{"compound": "fluorite-type yttrium dihydride", "method": "GGA-PBEsol", "lattice parameter a [Å]": 5.153, "experimental value": "a = 5.2 Å (fcc (beta phase, fluorite type), 300 K, quoted from earlier experiments)"}
{"compound": "Al4W", "space_group": "Cm", "method": "BEEF-vdW", "lattice parameter a [Å]": 5.272, "unit-cell parameter b [Å]": 17.789, "lattice parameter c [Å]": 5.232, "interaxial angle β [degrees]": 99.97}
{"compound": "baryte (barium sulfate)", "method": "SCAN", "lattice parameter a [Å]": 8.882, "unit-cell parameter b [Å]": 5.445, "lattice parameter c [Å]": 7.156, "experimental value": "a = 8.884, b = 5.457, c = 7.157 Å (diffraction, on the paper's own axes)"}
{"compound": "diamond-cubic germanium", "method": "optB86b-vdW", "lattice parameter a [Å]": 5.713, "experimental value": "a = 5.658 Å (diamond, table headed low temperature)"}
{"compound": "PrPt", "space_group": "Pnma", "method": "GGA-PBE", "lattice parameter a [Å]": 7.435, "unit-cell parameter b [Å]": 4.631, "lattice parameter c [Å]": 5.778}
{"compound": "Ba2HgS5", "space_group": "Pnma", "method": "r²SCAN0", "lattice parameter a [Å]": 12.206, "unit-cell parameter b [Å]": 8.712, "lattice parameter c [Å]": 8.420, "experimental value": "a = 12.19, b = 8.677, c = 8.371 Å (293 K, diffraction, on the paper's own axes)"}
{"compound": "ytterbium dialuminide (YbAl2)", "space_group": "Fd-3m", "method": "PBE0", "lattice parameter a [Å]": 7.964, "experimental value": "a = 7.884 Å (powder XRD)"}
{"compound": "monoclinic zinc tungstate", "method": "SCAN", "lattice parameter a [Å]": 4.661, "unit-cell parameter b [Å]": 5.721, "lattice parameter c [Å]": 4.891, "interaxial angle β [degrees]": 90.47, "experimental value": "a = 4.698, b = 5.722, c = 4.928 Å (powder XRD, on the paper's own axes)"}
{"compound": "CeIn5Rh", "space_group": "P4/mmm", "method": "B3LYP", "lattice parameter a [Å]": 4.768, "lattice parameter c [Å]": 7.715, "experimental value": "a = 4.653, c = 7.538 Å (tetragonal HoCoGa5 type, single crystal, powder x-ray diffraction)"}
{"compound": "rock-salt thorium monocarbide", "method": "vdW-DF2", "lattice parameter a [Å]": 5.474, "experimental value": "a = 5.344 Å"}
{"compound": "AlNTi2", "space_group": "P63/mmc", "method": "vdW-DF-cx", "lattice parameter a [Å]": 2.969, "lattice parameter c [Å]": 13.567, "experimental value": "a = 2.991 Å (hexagonal H phase)"}
{"compound": "C49 zirconium disilicide", "method": "DFT-LDA", "lattice parameter a [Å]": 3.649, "unit-cell parameter b [Å]": 14.495, "lattice parameter c [Å]": 3.634, "experimental value": "a = 3.72, b = 14.76, c = 3.67 Å (diffraction, on the paper's own axes)"}
{"compound": "nickel phosphorus trisulfide (NiPS3)", "space_group": "C2/m", "method": "PBE0", "lattice parameter a [Å]": 5.848, "unit-cell parameter b [Å]": 10.129, "lattice parameter c [Å]": 7.527, "interaxial angle β [degrees]": 105.89, "experimental value": "a = 5.812 Å (on the paper's own axes)"}
{"compound": "CrOCl", "space_group": "Pmmn", "method": "r²SCAN", "lattice parameter a [Å]": 3.192, "unit-cell parameter b [Å]": 3.861, "lattice parameter c [Å]": 8.024, "experimental value": "a = 3.179 Å (on the paper's own axes)"}
{"compound": "Rb3Sb2Br9", "space_group": "P-3m1", "method": "GGA-PBE", "lattice parameter a [Å]": 8.028, "lattice parameter c [Å]": 9.840, "experimental value": "a = 7.939, c = 9.718 Å (diffraction)"}
{"compound": "α-aluminum", "method": "vdW-DF-cx", "lattice parameter a [Å]": 4.029, "experimental value": "a = 4.049 Å (cubic, 300 K)"}
{"compound": "D03 Fe3Ga", "space_group": "Fm-3m", "method": "LAK", "lattice parameter a [Å]": 5.942, "experimental value": "a = 5.812 Å"}
{"compound": "B2 HoRh", "method": "GGA-PBEsol", "lattice parameter a [Å]": 3.355, "experimental value": "a = 3.388 Å (diffraction)"}
{"compound": "γ-tin nitride", "method": "optB88-vdW", "lattice parameter a [Å]": 9.124, "experimental value": "a = 9.037 Å (powder, neutron diffraction)"}
{"compound": "cotunnite-type lead bromide", "method": "r²SCAN+rVV10", "lattice parameter a [Å]": 8.004, "unit-cell parameter b [Å]": 4.725, "lattice parameter c [Å]": 9.581, "experimental value": "a = 8.068, b = 4.767, c = 9.466 Å (on the paper's own axes)"}
{"compound": "CrB-type nickel monoboride", "method": "HSEsol", "lattice parameter a [Å]": 2.836, "unit-cell parameter b [Å]": 7.314, "lattice parameter c [Å]": 2.956, "experimental value": "a = 2.925, b = 7.396, c = 2.966 Å (diffraction, on the paper's own axes)"}
{"compound": "palladium thiophosphate (Pd3P2S8)", "space_group": "P-3m1", "method": "HSE", "lattice parameter a [Å]": 7.221, "lattice parameter c [Å]": 7.517, "experimental value": "a = 6.836, c = 7.239 Å (diffraction)"}
{"compound": "B9BaLiO15", "space_group": "R-3c", "method": "optB86b-vdW", "lattice parameter a [Å]": 11.003, "lattice parameter c [Å]": 17.139, "experimental value": "a = 10.964, c = 17.033 Å (293 K, diffraction)"}
{"compound": "cesium chromate (Cs2CrO4)", "space_group": "Pnma", "method": "r²SCAN+D3", "lattice parameter a [Å]": 8.398, "unit-cell parameter b [Å]": 6.256, "lattice parameter c [Å]": 11.134, "experimental value": "a = 8.363, b = 6.226, c = 11.135 Å (diffraction, on the paper's own axes)"}